DFT results

formula  space group  theory  remark  result  experiment
rhombohedral RbCrS₂  R3̄m  r2SCAN meta-GGA  the magnetic order is undecided  max. atomic moment 2.86 μB; magnetization 0.40 T; energy of the lowest non-ferromagnetic order relative to the ferromagnetic state 0.0 meV per magnetic atom  -
rhombohedral Rb₂AgFeCl₆  R3m  r2SCAN+U+rVV10  -  D_calc 3.55 g/cm³; density of states at the Fermi level 0.11 per eV per atom  -
Li5Mn4O10  P1  r2SCAN+U  the magnetic order is undecided  max. atomic moment 3.29 μB; magnetization 0.91 T; energy of the lowest non-ferromagnetic order relative to the ferromagnetic state 0.0 meV per magnetic atom  -
rhombohedral CeLu₂Sc₂Al₅  R3̄m  r2SCAN meta-GGA  -  compression modulus 71 GPa  -
orthorhombic Mg₂MnH₇  Pmn2₁  r2SCAN meta-GGA  -  computed energy band gap 2.33 eV  -
orthorhombic Np₃Ir₂Ga₉  Imm2  r2SCAN meta-GGA  -  E_f -0.56 eV atom⁻¹  -
tetragonal SrFe₂Si₂  I4/mmm  r2SCAN meta-GGA  -  max. atomic moment 2.12 μB; magnetization 0.00 T; abs((N_↑ − N_↓)/(N_↑ + N_↓)) at EF 0.0 %; energy of the lowest non-ferromagnetic order relative to the ferromagnetic state -106 meV per magnetic atom  -
rhombohedral CdAl₂S₄ (cadmium aluminum sulfide)  R3m  DFT (PBE)  -  computed energy band gap 1.00 eV  CdAl2S4 (I-4): optical gap = 3.94 eV (assuming a direct transition, at 85 K, from optical transmittance and reflectance, on a single crystal)